monoclinic nickel diphosphide in #15, -0.8% biaxial strain in the (100) plane / PBEsol (remark: without LO-TO splitting) / maximum zone-center phonon frequency (no LO-TO splitting): 474 cm-1
BN in F-43m, at 3 GPa / r²SCAN (remark: without LO-TO splitting) / maximum zone-center phonon frequency (no LO-TO splitting): 1053 cm-1 [expt.: BN (zinc blende (cubic), F-43m) at ambient pressure: highest zone-centre phonon = 1056 cm⁻¹ (Raman scattering)]
Zn2NCl in P3m1 / PET-MAD-S 1.6+D3(BJ) (machine-learned potential) (remark: without LO-TO splitting) / maximum zone-center phonon frequency (no LO-TO splitting): 639 cm-1
rhombohedral ZnInAlO4 in #160 / SevenNet-0 (machine-learned potential) (remark: without LO-TO splitting) / maximum zone-center phonon frequency (no LO-TO splitting): 642 cm-1
rhombohedral ordered AlAs0.4Sb0.6 in #160 / PET-OMat-S (machine-learned potential) (remark: without LO-TO splitting) / maximum zone-center phonon frequency (no LO-TO splitting): 356 cm-1
B2 ruthenium aluminide in #221, +1% uniaxial strain along [111] / PET-OMAD-S (machine-learned potential) (remark: without LO-TO splitting) / maximum zone-center phonon frequency (no LO-TO splitting): 319 cm-1
Ta3Ti2C3Si2 in R3m / PET-OMAD-S (machine-learned potential) (remark: without LO-TO splitting) / maximum zone-center phonon frequency (no LO-TO splitting): 675 cm-1
CaAl2HfO6 in P4/mmm, at 6 GPa / PBE (remark: without LO-TO splitting) / maximum zone-center phonon frequency (no LO-TO splitting): 848 cm-1
cubic SrTl in #221, on the lattice of SrHg / MACE-MPA-0 (machine-learned potential) (remark: without LO-TO splitting) / maximum zone-center phonon frequency (no LO-TO splitting): 92 cm-1
hexagonal SrPd5 in #191 / LDA (remark: without LO-TO splitting) / maximum zone-center phonon frequency (no LO-TO splitting): 266 cm-1
IrCo2 in C2/m / MACE-MPA-0 (machine-learned potential) (remark: without LO-TO splitting) / maximum zone-center phonon frequency (no LO-TO splitting): 235 cm-1
orthorhombic WMoTiSi3 in #38 / MACE-MPA-0 (machine-learned potential) (remark: without LO-TO splitting) / maximum zone-center phonon frequency (no LO-TO splitting): 378 cm-1
tetragonal Sr2ScNbO6 in #123 / MACE-MPA-0 (machine-learned potential) (remark: without LO-TO splitting) / maximum zone-center phonon frequency (no LO-TO splitting): 759 cm-1
orthorhombic VWN2 in #25 / PBE (remark: without LO-TO splitting) / maximum zone-center phonon frequency (no LO-TO splitting): 631 cm-1
monoclinic Cd8S4Se3Te in #6 / Stillinger-Weber (force field) (remark: without LO-TO splitting) / maximum zone-center phonon frequency (no LO-TO splitting): 364 cm-1
orthorhombic Pt3Cd3Ga2 in #25 / PET-OMAD-S (machine-learned potential) (remark: without LO-TO splitting) / maximum zone-center phonon frequency (no LO-TO splitting): 207 cm-1
tetragonal GeSnSTe in #123 / PBEsol (remark: without LO-TO splitting) / maximum zone-center phonon frequency (no LO-TO splitting): 138 cm-1
rhombohedral CdHgSSe in #160, -3% biaxial strain in the (0001) plane, other dimensions held / revPBE (remark: without LO-TO splitting) / maximum zone-center phonon frequency (no LO-TO splitting): 276 cm-1
hexagonal ordered Na0.5Li0.5Te in #194 / SevenNet-l3i5 (machine-learned potential) (remark: without LO-TO splitting) / maximum zone-center phonon frequency (no LO-TO splitting): 161 cm-1
zinc-blende gallium antimonide in #216 / r²SCAN (remark: without LO-TO splitting) / maximum zone-center phonon frequency (no LO-TO splitting): 223 cm-1 [expt.: highest zone-centre phonon = 225.6 cm⁻¹ (zinc blende, Raman scattering)]
In2Al5As5Sb2 in R3m / GFN1-xTB (tight binding) (remark: without LO-TO splitting) / maximum zone-center phonon frequency (no LO-TO splitting): 352 cm-1
3R-molybdenum diselenide in #160, +2% biaxial strain in the (0001) plane, other dimensions held / PBE+D3(BJ) (remark: without LO-TO splitting) / maximum zone-center phonon frequency (no LO-TO splitting): 339 cm-1 [expt.: MoSe2 (bilayer, P63/mmc): highest zone-centre phonon = 354 cm⁻¹ (few layers, 2 layers, 4 K, near-resonant Raman)]
In2TeSe in R3m / PBE+D3(BJ) (remark: without LO-TO splitting) / maximum zone-center phonon frequency (no LO-TO splitting): 209 cm-1
rhombohedral CdBe4Au3 in #146 / MACE-MPA-0 (machine-learned potential) (remark: without LO-TO splitting) / maximum zone-center phonon frequency (no LO-TO splitting): 392 cm-1